Computed values

Q: What does r2SCAN meta-GGA give for the (11-20) surface of Hf6ZrTi2 (space group P6/mmm) (9.7 Å film)?
A: The surface formation energy is 1.97 J/m2.

Q: What does vdW-DF2 give for InTe (space group R-3m) (remark: doubtful: the k-points may have missed a band edge, or a crossing of bands)?
A: The calculated energy gap is 0.26 eV.
Experiment gives InTe (tetragonal TlSe-type, I4/mcm) a band gap of 0.4 eV (77 K, scanning tunnelling spectroscopy).

Q: What does DFT (PBEsol) give for Te substituting for Ni in NiAl2O4 (space group I41/amd) (1 in 4)?
A: The unit-cell parameter a is 5.765 Å, the unit-cell parameter c is 8.291 Å, the mean dopant–neighbour distance over the 4 closest atoms is 2.130 Å and the volume change per atom is 4.772 %.

Task: estimate the r2SCAN meta-GGA result for YSc2In3N6 (space group Pmmm).
Answer: unit-cell parameter a 3.273 Å, b-axis length 4.689 Å and unit-cell parameter c 9.842 Å

Task: estimate the r2SCAN meta-GGA result for the (110) surface of Ca4ZnAl (space group P4/mmm) (film thickness 13.0 Å).
Answer: surface formation energy 0.63 J/m2

Task: estimate the PBEsol+DMFT result for the (110) surface of Ba2CaRuO6 (space group Fm-3m) (film thickness 11.7 Å) (remark: not the ground state).
Answer: largest long-lived d-shell local moment in the paramagnetic state 2.185 μ_B and largest instantaneous d-shell moment m_inst 2.542 μ_B

Q: What does DFT (PBEsol) give for a neutral O interstitial in PbBPO5 (space group P3121) (24-atom cell, from the pure elements)?
A: The E_form is 1.37 eV.

Q: What does vdW-DF-cx give for a neutral La vacancy (V(La)) (next to 4 Ge, 4 La, 8 Ni and 6 P) in La2Ni4GeP3 (space group P4mm) (30-atom supercell)?
A: The density of states within about 0.4 eV of the Fermi energy is 0.631 states/eV per atom.

Task: estimate the PET-OMat-S (machine-learned potential) result for the neutral C interstitial (C(i)) in ZrAgCu (space group P-6m2) (36-atom simulation cell, with respect to the elemental phases).
Answer: E_form 1.35 eV

Q: What does DFT-LDA give for Sn at the Sb position (Sn(Sb)) in Ga3PAsSb (space group P21) (1 out of 8) (remark: doubtful)?
A: The substitution energy E_sub is 0.61 eV.

Q: What does DFT (PBEsol) give for SrAl2TiO6 (space group C2/c)?
A: The conduction-band effective mass is 4.36 m_e.

Task: estimate the HSE06 hybrid DFT result for KTlCl4 (space group I41/a).
Answer: calculated energy gap 3.87 eV